r2SCAN predicts that a C$_\text{i}^{×}$ center in intermetallic Hf$_{2}$Pd$_{3}$Ag (No. 99) (supercell size: 24 atoms) has a density of states within about 0.4 eV of the Fermi level of 0.312 states/eV per atom.
r²SCAN+D3(BJ) gives AlB2-type NbB2 (P6/mmm) a density of states within about 0.4 eV of the Fermi level of 0.310 states/eV per atom.
MACE-MPA-0 (machine-learned potential) gives the (100) facet of ordered Ta$_{0.5}$Nb$_{0.5}$C (No. 129) (d$_{slab}$ = 9.4 Å) a surface energy of 2.56 J/m².
PBEsol predicts that the (010) facet of tantalum niobium oxide TaNbO$_{5}$ (No. 11) (d$_{slab}$ = 3.8 Å) has an ionization potential of 6.77 eV.
r2SCAN predicts that Cd3ZnS2Se2 (Amm2) has a calculated band gap of 0.50 eV.
LDA gives a Sn$_\text{Ge}$ center (site 2 of 2) in Ag$_{4}$CdGe$_{2}$S$_{7}$ (No. 9) (sublattice concentration 1/4) (remark: doubtful: it includes the strain energy of another functional's geometry) a substitution energy of 0.12 eV.
GAM predicts that the (001) facet of tantalum nickel phosphide TaNi$_{4}$P$_{2}$ (No. 136) (d$_{slab}$ = 8.7 Å) (remark: doubtful: it includes the strain energy of another functional's geometry) has a surface energy of 2.13 J/m².
OFR2 gives ordered Sn$_{0.5}$Si$_{0.125}$Ge$_{0.375}$ (No. 156) (remark: doubtful: it includes the strain energy of another functional's geometry) an energy of mixing from SnGe and SnSi in the P63/mmc structure of 2.567 meV/atom.
r²SCAN-L gives ordered Sn$_{0.5}$Ge$_{0.5}$Si$_{2}$N$_{4}$ (No. 82) a calculated widest gap near the Fermi level of 2.881 eV and a calculated gap between filled and empty levels of 2.881 eV.
r2SCAN gives the nickel zinc silicide Ni$_{8}$ZnSi$_{2}$ (No. 71) a formation energy of -0.31 eV per atom.
PBEsol predicts that a Bi$_\text{Sn}$ center (site 1 of 2) in beryllium zinc tin arsenide BeZnSn$_{2}$As$_{4}$ (No. 82) (sublattice concentration 1/10) has a net spin moment of the cell of 0.925 μB and a largest spin moment on one atom of 0.070 μB.
r2SCAN gives a (001)-oriented film of yttrium scandium antimonide YScSb$_{2}$ (slab thickness ca. 8 Å, Miller indices {110} referred to the underlying cubic lattice) a density of states within about 0.2 eV of the Fermi level of 0.142 states/eV per atom.
r2SCAN gives the (100) surface of BaIr2GaSn (P4/nmm) (4.4 Å film) (remark: doubtful) a work function of 2.85 eV.
PBEsol predicts that the (110) facet of intermetallic Ta$_{2}$WMo$_{6}$ (No. 12) (d$_{slab}$ = 8.4 Å) has a work function of 4.09 eV.
r²SCAN+SOC gives intermetallic NbMoW$_{6}$ (No. 47) a density of states within about 0.4 eV of the Fermi level of 0.394 states/eV per atom.
rVV10 gives a N$_\text{O}$ center (2-fold site) in magnesium molybdate (No. 15) (sublattice concentration 1/24) a calculated widest gap near the Fermi level of 1.764 eV and a calculated gap between filled and empty levels of 0.475 eV. In experiments on MgMoO4 (C2/m), the optical gap is 4.97 eV (the energy at which the edge's Urbach tails converge, from 100 to 500 K, by optical absorption, on a single crystal).
r2SCAN gives the scandium platinum silicide ScPt$_{2}$Si (No. 63) a formation energy of -1.22 eV per atom.
PBEsol gives the (10$\bar{1}$1) facet of intermetallic NbAu$_{4}$ (No. 166) (d$_{slab}$ = 10.0 Å) a work function of 4.94 eV.
r2SCAN predicts that a N$_\text{O}$ center in strontium zirconium aluminum oxide Sr$_{2}$ZrAlO$_{6}$ (No. 139) (sublattice concentration 1/18) has a density of states within about 0.4 eV of the Fermi level of 0.455 states/eV per atom.
r2SCAN predicts that a B$_\text{O}$ center in tetragonal barium peroxide (sublattice concentration 1/16) has a substitution energy of 3.03 eV.
r2SCAN predicts that a Be$_\text{Sn}$ center in A15 Ta$_{3}$Sn (6.25% Be doping) has a lattice constant a of 5.282 Å, a mean distance from the doped site to its 12 nearest neighbours of 2.835 Å and a change in volume per atom of -0.740 %.
PBEsol predicts that the (101) surface of MgZrN2 (I41/amd) (8.0 Å film) has an electron affinity of 2.76 eV.
HSEsol gives ordered Zr$_{1.5}$Ti$_{1.5}$TaN (No. 69) a volume of 15.8 Å³ per atom.
r²SCAN+rVV10 predicts that the (001) surface of InGa2AlO6 (C2/c) (5.2 Å film) (remark: doubtful: it includes the strain energy of another functional's geometry) has a surface energy of 1.47 J/m².